IrRh₆In (space group P4/mmm, #123), -1.5% [001] uniaxial strain by r2SCAN+SOC => atomic volume 14.4 Å³ per atom
Mo₂Sn₃S₆Se₄ (space group P3m1, #156) by MACE-MPA-0 (machine-learned potential) (remark: doubtful: it includes the strain energy of another functional's geometry) => E_form -0.32 eV atom⁻¹
CrFe₅Pd₂ (space group I4/mmm, #139), at the lattice parameters of CrFe₅Cu₂ by rVV10 (remark: doubtful) => calculated E_gap 0.00 eV
Mn₄GaGe₃ (space group R3, #146) by r2SCAN => net magnetic moment μ 1.29 μB per atom
CuAg (space group P2₁/m, #11) by HSE06 => atomic volume 15.0 Å³ per atom
potassium trifluoromanganate (space group I4/mcm, #140), +3% [001] uniaxial strain by PBEsol+U (remark: not the ground state) => maximum spin magnetic moment on a single atom 4.675 μB [measured: KMnF3 (Pnma): ordered moment = 4.8 μB (for Mn, give or take 0.2, at 10 K, by neutron diffraction, on a powder)]
MnN₂Se₂ (space group P3̄m1, #164) by rMS-RPBEl => DOS within ~0.2 eV of E_F 0.199 states/eV per atom, degree of spin polarisation around E_F -22.54 %, maximum spin magnetic moment on a single atom 2.983 μB
Ti₃Ga₄ (space group Immm, #71) by SG4 => DOS within ~0.2 eV of E_F 0.514 states/eV per atom
Pt₃AuSb₈ (space group R3̄, #148) by PBEsol => atomic volume 23.0 Å³ per atom
Mg₂ZrMnN₄ (space group P2/m, #10) by PBEsol+SOC => maximum spin magnetic moment on a single atom 2.709 μB, largest magnitude of the atomic orbital moment μ_L 0.016 μB
Ru2PtAl4 (space group R-3m) by PBEsol => atomic volume 14.7 Å³ per atom
NiZrO3 (space group R-3) by PBEsol => atomic volume 11.1 Å³ per atom
CrPt2Al4 (space group R-3m) by r2SCAN => net magnetic moment μ 0.00 μB per atom
K₅CoSeO₂ (space group P4/mmm, #123) by PBEsol => net magnetic moment μ 0.22 μB per atom
TiTaCoSi₂ (space group I4̄m2, #119) by PBEsol => DOS within ~0.2 eV of E_F 0.877 states/eV per atom, degree of spin polarisation around E_F 10.83 %, maximum spin magnetic moment on a single atom 1.000 μB
tripotassium hexafluoroaluminate (space group Fm3̄m, #225), relaxed from Fm-3m by SOGGA => atomic volume 15.7 Å³ per atom
TaWMo₂Co₁₂ (space group P6̄m2, #187) by r2SCAN => calculated E_gap 0.00 eV
CrPd₂Ag (space group P4/mmm, #123), external pressure of 4 GPa by PBEsol+DMFT => maximum long-time d-shell magnetic moment in the paramagnetic phase 4.247 μB, maximum equal-time d-shell moment 4.348 μB
niobium(IV) fluoride (space group I4/mmm, #139) by HSE06+D3(BJ) => DOS within ~0.2 eV of E_F 0.260 states/eV per atom
Sc6PSb5 (space group C2/m), on the lattice of Sc6PAs5 by PBEsol => calculated E_gap 0.00 eV
Cs₂PdS₂ (space group Cmc2₁, #36), -2.4% (100) biaxial strain by HSE06 => cell length a 3.737 Å, lattice parameter b 12.42 Å, lattice constant c 12.54 Å, ρ_calc 4.981 g cm⁻³, average nearest-neighbor distance 2.797 Å, shortest S–neighbor distance in the first coordination shell 2.389 Å
Cu₂MnSiSSe₃ (space group Cm, #8) by LMBJ => net magnetic moment μ 0.62 μB per atom
Ga₂Al₂N₃Sb (space group Cm, #8) by r2SCAN => calculated E_gap 0.00 eV
LaNiO6Br (space group P312) by mBEEF (remark: not the ground state) => maximum spin magnetic moment on a single atom 1.636 μB